[DFT-PBEsol] Ca4 Mg1 Te5 (No. 166), under 1.5 GPa pressure: conduction-band effective mass = 0.35 mₑ
[DFT (LDA)] Cd2HgZnS4 (Pm): conduction-band effective mass = 0.10 mₑ
[DFT (r2SCAN)] In1 N8 Sc1 Y6 (No. 10): conduction-band effective mass = 0.28 mₑ
[sX-LDA] S1 Sb2 Se2 (No. 160): conduction-band effective mass = 0.23 mₑ
[r2SCAN+D3(BJ)] C6H6IP (No. 11), under 2 GPa pressure: conduction-band effective mass = 1.03 mₑ
[rev-vdW-DF2] B3 Ga1 N4 (No. 44), under 2 GPa pressure: conduction-band effective mass = 0.48 mₑ
[r2SCAN+D3(BJ)] In2Se3S2 (Cm): conduction-band effective mass = 0.23 mₑ
[DFT (r2SCAN)] CdHgZn2Te4 (Pm), +2.4% biaxial strain in the (001) plane: conduction-band effective mass = 0.07 mₑ
[r2SCAN+rVV10] C7H6N4O (No. 2) (remark: doubtful): conduction-band effective mass = 5.14 mₑ
[rVV10] CS2 (Pnma): conduction-band effective mass = 1.31 mₑ
[MVS] K2NiF4-type strontium orthostannate (No. 139), under 6 GPa pressure: conduction-band effective mass = 0.38 mₑ
[rVV10] C5RuSe5 (C2/c), at 2 GPa: conduction-band effective mass = 3.89 mₑ
[DFT-PBEsol] F6 Hf1 Mg1 (No. 163) (remark: doubtful): conduction-band effective mass = 4.89 mₑ
[AK13] Ba1 Ni1 O2 (No. 63): conduction-band effective mass = 2.00 mₑ
[MS0] Br1 Ca4 Cl1 H6 (No. 12), under uniaxial strain of +1.5% in the [010] direction (remark: doubtful): conduction-band effective mass = 0.69 mₑ
[DFT (r2SCAN)] As2 Ba3 O8 (No. 166): conduction-band effective mass = 0.43 mₑ
[hybrid DFT (HSE06)] Br1 F2 Na1 (No. 166), under 10 GPa pressure: conduction-band effective mass = 0.71 mₑ
[HSE06+D3] C2H6N10O2 (No. 2), under 1.5 GPa pressure (remark: doubtful: two programs disagree under rVV10): conduction-band effective mass = 3.20 mₑ
[mBEEF] Ge3 S1 Se4 Sn2 (No. 160): conduction-band effective mass = 0.38 mₑ
[r2SCAN+D3(BJ)-ATM] carbon dioxide (No. 60), under 4.5 GPa pressure: conduction-band effective mass = 0.81 mₑ
[PBEsol+U+SOC] C4H12CuN2O4 (No. 14) (remark: doubtful): conduction-band effective mass = 5.19 mₑ
[hybrid DFT (HSE06)] F6 Na1 Rh1 Sr1 (No. 149), under biaxial strain of +0.8% in the (0001) plane (remark: doubtful): conduction-band effective mass = 4.20 mₑ
[mTASK] Lu2 S1 Se2 (No. 71): conduction-band effective mass = 0.42 mₑ
[r2SCAN+D3(BJ)-ATM] rubidium iodide (No. 160): conduction-band effective mass = 0.35 mₑ [experiment: RbI (Fm-3m): electron mass 0.365 mₑ (the bare band mass, the polaron's being 0.72)]
[DFT (r2SCAN)] O8 Pb1 S2 (No. 12): conduction-band effective mass = 1.10 mₑ
[vdW-DF3-opt2] Al6 Si5 (No. 167), under 5 GPa pressure: conduction-band effective mass = 0.23 mₑ
[DFT (LDA)] C1 F3 I1 (No. 64), under 1.5 GPa pressure: conduction-band effective mass = 5.28 mₑ
[BEEF-vdW] Mg3 S2 Te3 Zn2 (No. 44): conduction-band effective mass = 0.19 mₑ
[DFT-PBEsol] Ga1 In1 P2 (No. 156), under biaxial strain of +0.75% in the (0001) plane: conduction-band effective mass = 0.09 mₑ [experiment: Ga1 In1 P2 (alloy, F-43m): electron mass 0.092 m_e (film, optically detected cyclotron resonance)]
[DFT-PBEsol] Cs2 H4 Ni1 (No. 139): conduction-band effective mass = 0.55 mₑ
[GFN1-xTB (tight binding)] Mo3 Se8 W1 (No. 187), -3% (0001) biaxial strain, out-of-plane dimension fixed (remark: doubtful: it relaxed to a cell whose proportions differ from the given one's by over 8%): conduction-band effective mass = 0.76 mₑ
[AM05] wolframite-type magnesium molybdate: conduction-band effective mass = 1.64 mₑ